Calculated properties

crystal  space group  system  experiment  method  remark  result
Mg4HgS5  No. 36  -  -  r2SCAN  -  magnetization M 0.00 μB/atom
CaMn4O8  No. 14  -  -  HSE06  -  computed VBM–CBM gap 2.56 eV
Hg2Mo2O7  P-1  -  -  DD-r2SCANH with spin-orbit coupling  -  minimum direct energy gap less the fundamental gap with the dielectric-dependent hybrid DD-r²SCANH 0.00 eV
Ag2CdSiSe3S  Cm  -  -  r2SCAN+rVV10  -  elastic shear modulus 14 GPa; modulus of elasticity 38 GPa
Hf4CdGa10Al  No. 99  -  -  r2SCAN+rVV10  -  D_calc 9.52 g/cm3; formation energy ΔE_cp relative to the most competing phases 67 meV per atom; cohesive energy 4.25 eV atom⁻¹; total density of states (TDOS) at E_F 0.23 per eV per atom
Sc3AlO  Pm-3m  -  -  r2SCAN+rVV10  -  elastic shear modulus 72 GPa; modulus of elasticity 178 GPa
Pb8Zr4Ti3SnO24(100) slab  No. 107  -  -  r2SCAN  -  ionization energy 5.54 eV
Be2Ge2As3P  C2  -  -  HSE06  -  computed min. direct gap 1.71 eV; computed E_g^SOC 1.24 eV
GeSi3  P-4m2  -  -  r2SCAN+rVV10  -  D_calc 3.16 g/cm3; formation energy ΔE_cp relative to the most competing phases 7 meV per atom; cohesive energy 4.62 eV atom⁻¹
CaAsP2  P-1  -  -  r2SCAN  -  atomic volume 21.4 Å3/atom
wolframite-type nickel tungstate  -  -  bulk modulus = 137 GPa (monoclinic wolframite, powder, high-pressure synchrotron XRD)  r2SCAN+U+rVV10  -  bulk modulus K 181 GPa
Li4C3  No. 12  -  -  r2SCAN  -  ΔH_f -0.10 eV atom⁻¹
FeRh6Al3  P21/m  -  -  r2SCAN  the magnetic order is undecided  magnetization M 0.00 μB/atom
Zr3O  No. 167  N in an interstitial position  -  r2SCAN  -  N binding energy (one added atom) 3.59 eV; volume occupied by a single inserted N atom 1.7 Å³; difference in total cell magnetic moment (with minus without one interstitial N atom) 0.00 μ_B
AlGeTe3  No. 162  -  -  r2SCAN  -  bulk modulus K 21 GPa
Rb2ZnGeTe4  No. 15  -  -  HSE06  -  computed min. direct gap 1.25 eV; computed E_g^SOC 1.14 eV; D_calc 4.42 g/cm3; formation energy ΔE_cp relative to the most competing phases 5 meV per atom